We ran DFT-HSE06 on chalcopyrite copper indium selenide (I$\bar{4}$2d) and found that its calculated smallest direct gap is 0.763 eV. Experimentally, it has a band gap of 1.02 eV (chalcopyrite, 300 K).

We ran DFT-HSE06 on ordered Rb$_{0.5}$K$_{1.5}$NaAs (P3m1) (uniaxial strain ∥ [11$\bar{2}$0]: -1%) and found that its calculated smallest direct gap is 0.676 eV, its ΔE vs. the undeformed cell is 0.310 meV atom⁻¹ and its tension-positive uniaxial stress is -0.297 GPa.

When lithium aluminium oxide (LiAlO$_{2}$) (I$\bar{4}$2d) (at the lattice parameters of LiGaO$_{2}$) is calculated with DD-RSH-CAM, the calculated smallest direct gap is 9.336 eV.

When AsNS$_{2}$F$_{6}$ (C2/m) (external pressure of 0.5 GPa) is calculated with HISS, the calculated smallest direct gap is 3.585 eV.

We ran PBEsol+D3(BJ) on chalcopyrite ZnSnP2 (I-42d) (+0.8% biaxial strain in the (100) plane) and found that its calculated smallest direct gap is 0.703 eV. Experiment gives unstrained ZnSnP2 (I-42d) a band gap of 1.66 eV.

When Ga$_{2}$SiSe (I$\bar{4}$2d) (at the lattice parameters of Ga$_{2}$SiTe) is calculated with DFT-HSE06, the calculated smallest direct gap is 1.182 eV.

When InB3P2Sb2 (C2) is calculated with DFT-r2SCAN, the calculated smallest direct gap is 0.160 eV.

We ran DFT-r2SCAN on Na$_{3}$Ba$_{2}$CaP$_{2}$As (Amm2) (at the lattice parameters of Na$_{3}$Ba$_{2}$CaP$_{2}$Sb) and found that its calculated smallest direct gap is 1.596 eV.

When ZnAl2GeN4 (Pm) is calculated with DFT (LDA), the calculated smallest direct gap is 1.848 eV.

We ran HISS+SOC on BaBi$_{2}$ZrO$_{6}$ (R$\bar{3}$) (external pressure of 4.5 GPa) and found that its calculated smallest direct gap is 4.052 eV.

When Sr3PbO4 (Pm-3m) is calculated with WC, the calculated smallest direct gap is 1.530 eV.

We ran DD-r²SCANH on ZrPtGe (F-43m) (at 1.5 GPa) and found that its calculated smallest direct gap is 2.445 eV.

When InAl4N5 (R-3m) (+0.8% biaxial strain in the (0001) plane) is calculated with DFT-r2SCAN, the calculated smallest direct gap is 3.757 eV. Experiment gives Al0.8In0.2N (alloy, P63mc) a band gap of 4.44 eV (film, in the basal plane, 300 K, spectroscopic ellipsometry).

When monoclinic zirconium(IV) molybdate (C2/c) (uniaxial strain ∥ [001]: -2.25%) is calculated with DFT-HSE06, the calculated smallest direct gap is 4.505 eV.

When CdZn$_{2}$Te$_{3}$ (Cc) (-0.75% (001) biaxial strain) is calculated with DD-RSH-CAM, the calculated smallest direct gap is 2.296 eV.

When Rb2CdGeS4 (I-4) is calculated with DFT-PBEsol, the calculated smallest direct gap is 2.155 eV.

When Ba$_{4}$RhAsBrCl (P2/m) (uniaxial strain ∥ [010]: +1%) is calculated with PBEsol0, the calculated smallest direct gap is 2.071 eV.

We ran TPSS on ordered Mg$_{0.5}$Zn$_{0.5}$O (Pmmn) (-1.5% (100) biaxial strain) and found that its calculated smallest direct gap is 3.200 eV. Experiment gives Mg0.5Zn0.5O (alloy, P63mc) a band gap of 4.5 eV (film).

We ran HSE06+D3(BJ) on Hf1 S6 Ti1 Zr1 (P3m1) (+1.5% strain along the [112̄0] axis, no transverse cell relaxation) and found that its calculated smallest direct gap is 1.019 eV, its ΔE vs. the undeformed cell is 2.194 meV atom⁻¹ and its tension-positive uniaxial stress is 2.296 GPa.

When ZrAuIn (F$\bar{4}$3m) (-2.25% (111) biaxial strain) is calculated with DFT-r2SCAN, the calculated smallest direct gap is 0.618 eV.

When ordered Ca$_{2}$NCl$_{0.5}$I$_{0.5}$ (R$\bar{3}$m) is calculated with DFT-HSE06, the calculated smallest direct gap is 3.534 eV.

We ran DD-RSH-CAM on NaYSeTe (R3m) and found that its calculated smallest direct gap is 3.263 eV.

We ran AK13 on zinc-blende ZnS and found that its calculated smallest direct gap is 3.727 eV. Measurements on it find a band gap of 3.7 eV (zinc blende).

We ran DD-r²SCANH on strontium hexafluoroplumbate(IV) (SrPbF$_{6}$) (Fm$\bar{3}$m) and found that its calculated smallest direct gap is 10.46 eV.